Computed values

rhombohedral intermetallic CoPt<sub>2</sub>Cu (R-3m) by PBEsol => elastic constant C12 166.9 GPa, elastic constant C13 151.4 GPa, elastic constant C33 391.2 GPa, elastic constant C44 80.85 GPa, largest spin moment on one atom 1.903 μB, Poisson's ratio (Hill average) 0.316
monoclinic intermetallic Rh<sub>5</sub>NiIn<sub>6</sub> (P2/m), neutral In vacancy (next to 6 In, 1 Ni and 7 Rh), 24-atom cell, from the pure elements by WC (remark: doubtful: it includes the strain energy of another functional's geometry) => defect formation energy 2.20 eV
tetragonal intermetallic Y<sub>4</sub>Au<sub>5</sub>In(110) surface (P4/mmm), 10.0 Å film by HSE03 => calculated band gap 0.00 eV
monoclinic PbBiO<sub>2</sub>Cl (P2<sub>1</sub>/m), Ge substituting for Bi, 1 in 8 by HSE06 => calculated widest gap near the Fermi level 2.034 eV, calculated gap between filled and empty levels 2.034 eV, net spin moment of the cell 1 μB, largest spin moment on one atom 0.187 μB [lab value: PbBiO2Cl (alloy, I4/mmm): band gap 2.4 eV (absorption edge in diffuse reflectance at ambient pressure)]